DFT results

Compound  Space group  Case  Theory  Remark  Result  observed
trigonal barium silicide  -  +5.4% shear strain between [0001] and [1-100]  HSE  without LO-TO splitting  highest-frequency Γ mode without LO–TO splitting 422 cm^-1  BaSi2 (orthorhombic, Pnma): highest zone-centre phonon 486 cm⁻¹ (film, Raman microscopy)
Nb4W3Mo2  P-3m1  -  PET-OMAD-S (machine-learned potential)  -  c44 83.49 GPa; VRH Poisson's ratio 0.347; v_L (polycrystal) 5.023 km/s; S-wave velocity of the polycrystalline material 2.434 km/s; θ_D from the mean sound velocity 320.8 K  -
Ag1 Pd3 Ta6  Amm2, no. 38  -  EAM (force field)  -  V/N 17.6 Å³/atom  -
TiMoRu6  P4/mmm  -  HISS  -  electronic density of states near the Fermi level (within about 0.2 eV) 0.833 states/eV per atom  -
Ag2 Hf1 Se1 Te2  Cmc2_1, no. 36  -  r²SCAN  -  electron band mass 0.44 mₑ  -
ScCoIr2B2  Cccm  -  HSE03  doubtful: the cell and its end members may not have kept one structure  ΔH_mix relative to ScIr3B2 (P6/mmm) and ScCo3B2 (P6/mmm) -4.597 meV/atom  -
L12 TiPd3  Pm-3m  +2% biaxial strain in the (001) plane  r²SCAN  without LO-TO splitting  highest-frequency Γ mode without LO–TO splitting 212 cm^-1  -
Al1 B1  R-3m, no. 166  on the lattice of MgB  vdW-DF-cx  -  electronic density of states near the Fermi level (within about 0.2 eV) 0.222 states/eV per atom; mean Fermi velocity ⟨v_F⟩ 12.43 10⁵ m/s  -
Cu4 Nb1 Ru1  F-43m, no. 216  -  r²SCAN  -  V/N 12.6 Å³/atom  -
ordered In0.6Ga0.2Al0.2P  R3m, no. 160  -  vdW-DF3-opt2  -  electron band mass 0.08 mₑ  -
C2 La1 N1 Sc2  P-3m1, no. 164  -  MACE-MPA-0 (machine-learned potential)  -  V/N 14.3 Å³/atom  -
Hg1 Na2 Se4 Sn1  I-4, no. 82  -  GGA-PBEsol  -  c33 21.46 GPa; c44 11.24 GPa; VRH Poisson's ratio 0.387; v_L (polycrystal) 2.625 km/s; S-wave velocity of the polycrystalline material 1.127 km/s; θ_D from the mean sound velocity 121.4 K  -
Cu2InGaO4  C2/m  -  GGA-PBEsol  -  V/N 12.3 Å³/atom  -
Al1 As3 Bi3 In5  P3m1, no. 156  -  PET-OMat-S+D3(BJ) (machine-learned potential)  -  softest optical mode frequency at q = 0 (negative if unstable) 18.95 cm^-1  -
Mo2NiRh  Pmm2  -  r²SCAN  -  formation enthalpy -0.07 eV atom⁻¹  -
Ca2 La1 S3  P-3m1, no. 164  -  PET-OMat-S (machine-learned potential)  -  formation enthalpy -2.13 eV atom⁻¹  -